Calculated properties

Within PBEsol, TaNb3N4 (No. 11) (at p = 6 GPa) is found to have a density of states within about 0.4 eV of the Fermi level of 0.390 states/eV per atom.
Within PBEsol, Sc4CAs2 (No. 139) (remark: without LO-TO splitting) is found to have a highest zone-center phonon of 636 cm⁻¹.
Within HISS+SOC, Ta4Pt5Pd (No. 123) (ε_[100] = +4.5%, uniaxial) is found to have a density of states within about 0.2 eV of the Fermi level of 0.535 states/eV per atom.
Within r2SCAN, Ta6CrMo5 (No. 71) ((010) plane strained biaxially by +3%) is found to have a longest distance from Cr to its first shell of neighbours of 2.791 Å and a strain normal to the (010) plane of -2.293 %.
PrFeSiGe (No. 38) (ε_[001] = -3%, uniaxial) was studied in PBEsol, where its longest distance from Fe to its first shell of neighbours equals 2.318 Å and its mean transverse strain equals 0.769 %.
LaY2RhPd2Si3 (No. 38) was studied in r2SCAN, where its density of states within about 0.2 eV of the Fermi level equals 0.408 states/eV per atom.
Within PET-MAD-S 1.6+D3(BJ) (machine-learned potential), TeAsBr (No. 156) is found to have an elastic constant C44 of 12.61 GPa and a Poisson's ratio (Hill average) of 0.231.
Within r2SCAN, NaCuNiSe2 (No. 8) is found to have a density of states within about 0.4 eV of the Fermi level of 0.751 states/eV per atom.
Within HSE06, chalcopyrite AgAlSe2 (ε_[001] = -1%, uniaxial) is found to have a theoretical band gap of 2.33 eV. In the lab, unstrained AgAlSe2 (chalcopyrite, I-42d) shows a band gap of 2.55 eV.
O3-NaScO2 (R-3m) (+4.5% shear strain between [0001] and [1-100]) was studied in r2SCAN, where its median energy of the optical transitions equals 8.743 eV, its energy relative to the unstrained cell equals 4.324 meV/atom and its shear stress equals 2.734 GPa.
Ti2Sn (No. 194) (uniaxial strain ∥ [11-20]: +3%, transverse dimensions constant) was studied in PBEsol, where its density of states within about 0.2 eV of the Fermi level equals 0.660 states/eV per atom, its energy relative to the unstrained cell equals 10.63 meV/atom and its uniaxial stress, positive in tension equals 6.127 GPa.
Within MACE-MPA-0 (machine-learned potential), TiIrCoCu (Pmmm) is found to have a formation energy of -0.38 eV per atom.
Ba2Ge2AsP3 (C2) (+1.6% uniaxial strain along [001]) was studied in r2SCAN, where its volume equals 26.7 Å³ per atom.
Ca2ZrS2Se2 (I4/mmm) was studied in PBEsol, where its formation energy equals -1.64 eV per atom.
Within RS-DDH, NaBrF6 (No. 166) is found to have a theoretical band gap of 6.92 eV.
In2AlBP4 (Amm2) was studied in r2SCAN, where its formation energy equals -0.23 eV per atom.
Within PBEsol, Ti2WMoCo8 (No. 156) is found to have a lowest optical phonon at the zone centre (negative if imaginary) of 49.11 cm⁻¹.
Within LDA, Hf2TiSiO8 (No. 35) is found to have a hole mass (harmonic mean over directions) of 2.208 m_e.
B1 CaO (ε_[110] = -1.2%, uniaxial) was studied in r²SCAN+rVV10, where its theoretical band gap equals 4.11 eV. In experiments on unstrained CaO (rock-salt, Fm-3m), the band gap is 7.09 eV.
PtNiSi2 (No. 6) ((001) plane strained biaxially by -0.8%) was studied in PBEsol, where its density of states within about 0.4 eV of the Fermi level equals 0.290 states/eV per atom, its energy relative to the unstrained cell equals 1.602 meV/atom and its mean in-plane stress, positive in tension equals -2.365 GPa.
Within BEEF-vdW, CrPSe4 (No. 12) is found to have a density of states within about 0.2 eV of the Fermi level of 0.397 states/eV per atom, a spin polarisation near the Fermi level of 38.38 % and a largest spin moment on one atom of 2.623 μB.
Within LDA, LuScO3 (R3m) (remark: doubtful: it includes the strain energy of another functional's geometry) is found to have a formation energy of -3.82 eV per atom.
BaNbSbO6 (No. 149) was studied in WC, where its hole mass (harmonic mean over directions) equals 1.875 m_e.
Within r2SCAN, low-temperature orthorhombic La2CuO4 is found to have a volume of 13.6 Å³ per atom. Measurements on it find a volume of 13.58 Å³/atom (diffraction).
Within r²SCAN-L, Ca3IrO6 (No. 225) (remark: doubtful: the run may have ended in a false, metastable or unconverged electronic or spin state) is found to have a density of states within about 0.2 eV of the Fermi level of 0.710 states/eV per atom and a largest spin moment on one atom of 0.000 μB.
Within HSE06+BSE, C2H5N3O3 (No. 9) (at p = 4 GPa) is found to have a binding energy of the lowest direct exciton of 1.973 eV and an energy of the lowest bright exciton of 3.689 eV.
Within LDA, CrPt2Ni (No. 119) is found to have a magnetic moment of 0.00 μB per atom.
Within LDA, Fe5Ir (No. 65) is found to have a density of states within about 0.2 eV of the Fermi level of 0.967 states/eV per atom, a spin polarisation near the Fermi level of 19.98 % and a largest spin moment on one atom of 2.470 μB.
Sr9Te2SeC9 (No. 189) (same cell size and shape as Ca9Te2SeC9) was studied in HSE06, where its theoretical band gap equals 1.62 eV.
Within PBEsol, Nb2TaVGe2 (Immm) is found to have a density of states within about 0.2 eV of the Fermi level of 0.634 states/eV per atom, a shear modulus (Hill average) of 72.58 GPa, a Young's modulus (Hill average) of 193.6 GPa, a Poisson's ratio (Hill average) of 0.333, a longitudinal speed of sound in a polycrystal of 5.442 km/s and a transverse speed of sound in a polycrystal of 2.721 km/s.
Within TPSS, Hf4NbC4 (No. 87) is found to have a density of states within about 0.2 eV of the Fermi level of 0.425 states/eV per atom.
Within PET-OMat-S (machine-learned potential), CaCoRh4P2 (No. 71) is found to have a lowest optical phonon at the zone centre (negative if imaginary) of 90.69 cm⁻¹.